DFT results

According to r2SCAN+rVV10, the (110) surface of MgS [F-43m] has a depth of the conduction band minimum below the vacuum level in semilocal DFT of 2.70 eV and an ionisation energy I at the semilocal level of 6.84 eV.

According to r2SCANh, Cu₂ZnSnTe₂Se₂ [C2] has a computed direct band gap of 0.60 eV, a crystal density of 5.85 g/cc and an energy relative to competing phases of 26 meV/atom.

At the r2SCAN meta-GGA level, Ca₂₄CrRu₅O₃₆ [P3̄] (remark: the magnetic order is undecided) shows a site magnetic moment (max.) of 2.32 μB, a magnetization of 0.06 T, an absolute value of the spin polarization at EF of 96 % and an energy of the lowest non-ferromagnetic order relative to the ferromagnetic state of -12 meV per magnetic atom.

At the r2SCAN+rVV10 level, the (20-1) surface of TaSe3 [P21/m] shows a WF of 5.4 eV.

According to HSE06+D3, MoSe₇F₄₈ [R3̄] has a ΔEf of -1.8 eV/atom.

At the r2SCAN meta-GGA level, Ga8SbAs7 [F-43m] shows a r2SCAN high-frequency relative permittivity of 12.45.

At the r2SCAN meta-GGA level, Mn [P4132] shows a shear modulus G of 71 GPa and a Young's modulus of 158 GPa. As measured, Mn (α, I-43m) has a shear modulus of 79.5 GPa and a Young's modulus of 198 GPa.

According to r2SCAN meta-GGA, HfPtAl [P6̄2c] has a volume per atom of 17 Å³ per atom.

At the r2SCAN meta-GGA level, TiFeGe₂ [Pbam] shows a compression modulus of 134 GPa.

At the HSE06 hybrid DFT level, KAg₇Al₈O₁₆ [P6̄m2] shows a magnetization M of 0.0 μB per atom.

According to r2SCAN meta-GGA, dibarium germanate [Pna2₁] has an elongation ratio of the Wulff shape of 1.042 and a mean specific surface energy of the Wulff polyhedron of 0.78 J/m2.

At the r2SCAN+rVV10 level, dicesium nickel ferrocyanide [Fm3̄m] (remark: the magnetic order is undecided) shows a site magnetic moment (max.) of 1.68 μB, a magnetization of 0.09 T and an energy of the lowest non-ferromagnetic order relative to the ferromagnetic state of 0.0 meV per magnetic atom.

At the r2SCAN meta-GGA level, ScIn(BO3)2 [R-3] shows a volume per atom of 10 Å³ per atom.

At the r2SCAN meta-GGA level, Sc₂SbS [Pnma] shows a shear modulus G of 52 GPa and a Young's modulus of 130 GPa.

At the GGA-PBEsol level, a (0 2 1)-oriented surface of YSc₂Mg₂ [Cmcm] shows a WF of 3.3 eV.

At the r2SCAN meta-GGA level, CeAu₂In [Fm3̄m] (remark: the magnetic order is undecided) shows a site magnetic moment (max.) of 0.92 μB, a magnetization of 0.00 T, an absolute value of the spin polarization at EF of 0.00 % and an energy of the lowest non-ferromagnetic order relative to the ferromagnetic state of -2 meV per magnetic atom.

At the r2SCAN meta-GGA level, NaNd5Se8 [I-4] shows a r2SCAN high-frequency relative permittivity of 8.40.

According to r2SCAN meta-GGA, Ca₅Ti₂N₆ [C2/c] has a ΔEf of -1.4 eV/atom.

At the r2SCAN+rVV10 level, wurtz-stannite CZSiS shows a ΔEf of -0.7 eV/atom.

According to r2SCAN+rVV10, InSnTe [R3̄m] (remark: no self-trapped carrier was found) has a self-trapping energy of the hole polaron of 0.00 eV.

At the HSE06 hybrid DFT level, Sr₅Si₃ [I4/mcm] shows a computed VBM–CBM gap of 0.0 eV.

At the r2SCAN meta-GGA level, alpha-molybdenum diboride shows a shear modulus G of 172 GPa and a Young's modulus of 435 GPa. As measured, MoB2 (phase not stated) has a Young's modulus of 569 GPa.

At the r2SCAN meta-GGA level, Mn₃Co₂₀B₆ [Fm3̄m] shows a magnetization M of 1.3 μB per atom. When Mn3Co20B6 (alloy, Fm-3m) is measured, the saturation moment per atom is 0.6931 μB (6 K, SQUID magnetometry).

According to r2SCAN meta-GGA, the (001) surface of HoAgTe2 [P-421m] has a surface formation energy of 0.4 J/m2.

According to r2SCAN meta-GGA, a (1 0 0)-oriented surface of CsSbS₂ [P2₁/c] has a surface formation energy of 0.1 J/m2.

According to HSE06 hybrid DFT, Y3BiO6 [R-3] has a ΔEf of -3.0 eV/atom.

According to r2SCAN+U, potassium chromite [P6₃/mmc] has a site magnetic moment (max.) of 2.47 μB, a magnetization of 0.00 T and an energy of the lowest non-ferromagnetic order relative to the ferromagnetic state of -3 meV per magnetic atom.

According to r2SCAN meta-GGA, strontium selenite [Pnma] has a crystal density of 4.65 g/cc, an energy relative to competing phases of -129 meV/atom and an energy of cohesion of 4.62 eV/atom.

According to r2SCAN meta-GGA, lithium magnesium borate [C2/c] has a crystal density of 2.64 g/cc, an energy relative to competing phases of -8 meV/atom and an energy of cohesion of 5.70 eV/atom.

According to r2SCAN meta-GGA, Mg₃Mo₂O₉ [P2₁/m] has a ΔEf of -2.5 eV/atom.

According to HSE06 hybrid DFT, ScSiO3 [P-31m] has a computed VBM–CBM gap of 3.9 eV.

At the r2SCAN meta-GGA level, a (2 1 1)-oriented surface of inverse perovskite Ca₃TlN shows a surface formation energy of 0.9 J/m2.